Li2TeF6 (P312) was studied in GGA-PBEsol, where its volume equals 12 Å³/atom.
Ba2Pd6GeAs (R-3m, #166) was studied in r²SCAN, where its volume equals 22 Å³/atom.
Within MACE-MPA-0 (machine-learned potential), moganite (silica) is found to have a volume of 14 Å³/atom. In the lab, SiO2 (C2/c) shows a volume of 12.67 Å³/atom (298 K, diffraction).
double perovskite La2FeCoO6 (R-3, #148) was studied in SevenNet-l3i5 (machine-learned potential), where its volume equals 12 Å³/atom.
Within SevenNet-0 (machine-learned potential), Cu4ZrS4 (I-42m) is found to have a volume of 19 Å³/atom.
Within r²SCAN, Mn3HgS4 (Pmm2, #25) (remark: not the ground state) is found to have a volume of 23 Å³/atom.
PdCo2Pt5Ni2 (P2/m, #10) (-2% uniaxial deformation along [100]) was studied in PET-OMat-S (machine-learned potential), where its volume equals 14 Å³/atom.
Within r²SCAN, InGa3NAs3 (P3m1, #156) is found to have a volume of 21 Å³/atom.
Within r²SCAN, Sr3PtAl2InGe2 (Amm2, #38) is found to have a volume of 24 Å³/atom.
BaMoSe3 (P6_3/mmc, #194) (under an applied pressure of 2 GPa) was studied in GGA-PBEsol, where its volume equals 24 Å³/atom.
Within EAM (force field), Fe3Pt2Ni5 (P3m1, #156) is found to have a volume of 12 Å³/atom.
Within r²SCAN, In2NP (P3m1, #156) is found to have a volume of 20 Å³/atom.
Within r²SCAN, Hf3Ir2PdGaAl2 (Amm2, #38) is found to have a volume of 17 Å³/atom.
TaNbC2 (P2/m) (P2/m order) was studied in PET-MAD-S 1.6 (machine-learned potential), where its volume equals 11 Å³/atom.
Within r²SCAN, BaCu2SiSe4 (I222, #23) (+1.6% uniaxial deformation along [100]) is found to have a volume of 26 Å³/atom.
AsTe (Fm-3m, #225) (-0.5% uniaxial deformation along [001]) was studied in HSE, where its volume equals 25 Å³/atom.
Within PBEsol+D3(BJ), aluminum oxybromide (Pmmn, #59) is found to have a volume of 16 Å³/atom.
Zr2FeSi2 (C2/m, #12) was studied in HSE, where its volume equals 16 Å³/atom.
Hf3Ru3GeSi2 (P-62m) was studied in r²SCAN, where its volume equals 16 Å³/atom.
Within GGA-PBEsol, Ir3AlCu2 (P4mm, #99) is found to have a volume of 13 Å³/atom.
ordered In0.25Al0.75Te (P6_3mc, #186) was studied in r2SCAN+D3(BJ), where its volume equals 32 Å³/atom.
ordered Cd0.25Mg0.75S (I-42m, #121) was studied in GGA-PBEsol, where its volume equals 23 Å³/atom.
Within PBE0, BeSe2 (Pnnm) is found to have a volume of 17 Å³/atom.
Within PET-MAD-S 1.6 (machine-learned potential), HgZn3STe3 (R3m, #160) (ε_biax = +1.5% in the (0001) plane) is found to have a volume of 28 Å³/atom.
Within PET-OMAD-S (machine-learned potential), Ge2SiN4 (I-42d) (-1% uniaxial strain along [001]) is found to have a volume of 11 Å³/atom.
CCl2OS (P2_1/c, #14) was studied in vdW-DF2, where its volume equals 22 Å³/atom. In experiments on it, the volume is 22.16 Å³/atom (130 K, diffraction).
HfZrIr2Co2Cd2 (P-4m2) was studied in HSE, where its volume equals 16 Å³/atom.
Within PET-OMAD-S (machine-learned potential), Al7AsSb6 (I-4m2, #119) is found to have a volume of 28 Å³/atom.
BaAgPSe4 (I-4, #82) was studied in r²SCAN (remark: doubtful: it relaxed to a cell whose proportions differ from the given one's by over 8%), where its volume equals 33 Å³/atom.
Within PET-OMAD-S (machine-learned potential), MgRh4Al3 (Cmmm, #65) (ε_biax = +1.5% in the (001) plane) is found to have a volume of 14 Å³/atom.
Within CHGNet 0.3.0 (machine-learned potential), Nb5Ir7 (Pmm2, #25) (+1.2% uniaxial deformation along [010]) is found to have a volume of 16 Å³/atom.
PtAl5 (P-3m1, #164) was studied in PET-OMat-S (machine-learned potential), where its volume equals 16 Å³/atom.